A (131) slab of NiCu₄Zn (space group Cmmm) was studied in DFT-r2SCAN (remark: on (131), nearest to Ni), where its barrier to splitting adsorbed H2 in r2SCAN equals 0.05 eV, its energy of H2's fragments side by side in r2SCAN equals -1.13 eV and its transition-state energy for splitting H2 in r2SCAN equals -0.42 eV.
Within r²SCAN+rVV10, zinc tin arsenide (ZnSnAs₂) (space group P4̄m2) is found to have a shear modulus of 36 GPa and a Young's modulus of 91 GPa. Experimentally, ZnSnAs2 (I-42d) has a Young's modulus of 97.7 GPa.
Within a learned potential, on slabs that it relaxed and DFT didn't, Rb₃LaIrO₆ (space group R3̄c) is found to have a mean surface energy of the equilibrium shape, from slabs that a learned potential relaxed and DFT didn't of 0.51 J/m², a share of the equilibrium shape on its main form of face, from slabs that a learned potential relaxed and DFT didn't of 71 %, a flatness of the equilibrium shape, from slabs that a learned potential relaxed and DFT didn't of 1, an elongation of the equilibrium shape, from slabs that a learned potential relaxed and DFT didn't of 2.5 and a sphericity of the equilibrium shape, from slabs that a learned potential relaxed and DFT didn't of 0.84.
Cd(SH)Br (space group P6₃mc) was studied in r²SCAN+rVV10, where its bulk modulus equals 26 GPa.
YSc₂Co₁₂Ga₃ (space group P6/mmm) was studied in DFT-r2SCAN, where its density equals 7.36 g/cm³, its energy above competing phases equals 59 meV/atom, its cohesive energy equals 4.51 eV/atom and its states at Fermi level equals 0.72 per eV per atom.
Ag₂₁Hg₃Si₇BO₃₂ (space group R3) was studied in DFT-r2SCAN, where its energy above competing phases equals 43 meV/atom.
Within r²SCAN+rVV10, the (101) surface of Pt2ZnAl (space group P4/mmm) is found to have a surface energy of 1.87 J/m².
Within r²SCANh, Sr₂SnGe₃(PO₄)₆ (space group P1̄) is found to have a density of 3.96 g/cm³ and an energy above competing phases of 38 meV/atom.
Ca₅Au₂Sb (space group I4/mcm) was studied in DFT-r2SCAN, where its volume equals 28.9 Å³ per atom.
Within HSEsol, K2CdH4 (space group Pnma) is found to have a net magnetic moment of 0.00 μB per atom.
Within DFT-r2SCAN, Ru8B3 (space group P63/mmc) is found to have a formation energy of -0.08 eV per atom.
A (100) slab of SrPbSe₂ (space group Fd3̄m) was studied in DFT-r2SCAN, where its ionization potential equals 4.64 eV.
Within r²SCANh, Zn₂ScTi₂TaO₁₀ (space group Pbcm) is found to have a formation energy of -2.96 eV per atom.
Within DFT-HSE06, FrAc₂SbTe₂ (space group P6₃/mmc) is found to have a calculated least direct gap of 1.72 eV and a calculated band gap with spin-orbit coupling of 1.01 eV.
Within DFT-HSE06, TaSbO4 (space group P21/c) is found to have a net magnetic moment of 0.00 μB per atom.
Within DFT-r2SCAN, Zr₆Os₄Tl₃ (space group I4/mmm) (remark: the magnetic order is undecided) is found to have a largest atomic moment of 0.08 μB, a magnetisation of 0.01 T, a size of the spin polarisation at Fermi level of 4 % and a lead of parallel spins over the best other order of 1 meV per magnetic atom.
A (110) slab of ZnInGaON₂ (space group Cc) was studied in DFT-r2SCAN, where its surface energy equals 1.35 J/m².
A (131) slab of Na₃Sr₂TaO₆ (space group C2/m) was studied in DFT-r2SCAN, where its surface energy equals 0.63 J/m².
Within DFT-r2SCAN, a (001) slab of ZrCo₂Si₂ (space group I4/mmm) (spin-unpolarized) is found to have a work function of 3.45 eV.
Ta2Ge3Si (space group P3112) was studied in DFT-r2SCAN, where its density equals 10.77 g/cm³, its energy above competing phases equals 97 meV/atom, its cohesive energy equals 5.61 eV/atom and its states at Fermi level equals 0.42 per eV per atom.
ScAsO3 (space group Pnma) was studied in DFT-r2SCAN, where its bulk modulus equals 137 GPa.
Within DFT-r2SCAN, a (0001) slab of ZnBe₂N₂ (space group P3̄m1) is found to have a surface energy of 1.11 J/m².
Within DFT-r2SCAN, a (0001) slab of Tl₃Y₃WO₁₂ (space group R3) is found to have a surface energy of 0.67 J/m².
BaNi₂(AsO₄)₂ (space group R3̄) was studied in DFT-r2SCAN, where its largest atomic moment equals 1.66 μB, its magnetisation equals 0.00 T and its lead of parallel spins over the best other order equals -7 meV per magnetic atom. Experimentally, it has an ordered moment of 2 μB (for Ni, 4.2 K, neutron diffraction).